Computed values

crystal; space group; case; functional; remark; result; lab value
Ba2CaB2O6(100) surface; C2/m; thickness t = 12.6 Å; PBEsol; -; ionization energy 4.04 eV; -
WIrO4(001) surface; P2_1/c; thickness t = 7.8 Å; LDA; -; E_vac − EF 5.68 eV; -
LiPd2Sb(110) surface; Fm-3m; thickness t = 6.8 Å; PBE; -; "mean nearest-neighbour distance 2.653 Å; slab thickness d between the centres of the outermost atoms 4.696 Å; shortest interatomic distance 2.525 Å"; -
GaAl2P3(100) surface; I-4m2; thickness t = 3.9 Å; PBE; -; "mean nearest-neighbour distance 2.301 Å; slab thickness d between the centres of the outermost atoms 3.731 Å; shortest interatomic distance 2.300 Å"; -
YNbO4; P2_1; neutral niobium vacancy defect, 24 atoms/cell; HSE06@PBE; doubtful; calculated largest energy gap near the Fermi level 2.474 eV; undoped YNbO4 (C2/c): band gap 4.1 eV
Bi2Sb2S3TeSe2; Cm; -; LDA; -; heat of formation -0.25 eV per atom; -
wurtzite CdTe(10-10) surface; -; thickness t = 11.9 Å; PBEsol; -; calculated Eg 1.25 eV; CdTe (P63mc): band gap 1.47 eV (film, UV-Vis absorption)
InGa2P3; P2_1; neutral indium vacancy defect, 24 atoms/cell; HSE06; -; "calculated largest energy gap near the Fermi level 1.123 eV; calculated E_gap (HOMO-LUMO) 0.000 eV"; -
Fe3CoNi8; Pmmm; Au substituting for Ni (site 2 of 5), 6.25% Au; PBE; -; "average DOS within approximately ±0.4 eV of the Fermi level 0.864 states/eV per atom; spin polarisation of the electronic states near the Fermi level -61.88 %; net spin magnetic moment per cell 30.33 Bohr magnetons; highest spin moment of any atom 2.920 Bohr magnetons"; -
Cd3ZnTe2Se2; Cmm2; neutral cadmium vacancy defect (site 1 of 2), 32 atoms/cell; RPBE+D3; doubtful: the moment doesn't fit the electron count, so bands are partly filled on this k-mesh; "net spin magnetic moment per cell 0.600 Bohr magnetons; highest spin moment of any atom 0.070 Bohr magnetons"; -
Sb4S3Se3; Pm; -; PBE+D3(BJ); -; "lattice parameter a 11.12 Å; b 3.918 Å; c lattice constant 11.51 Å; ρ 5.433 g/cc; mean nearest-neighbour distance 2.605 Å; β (conventional cell) 90.13 °"; -
MoP; P3m1; substitutional tellurium impurity at the phosphorus site, 1 out of 18; r2SCAN; -; average DOS within approximately ±0.4 eV of the Fermi level 0.369 states/eV per atom; -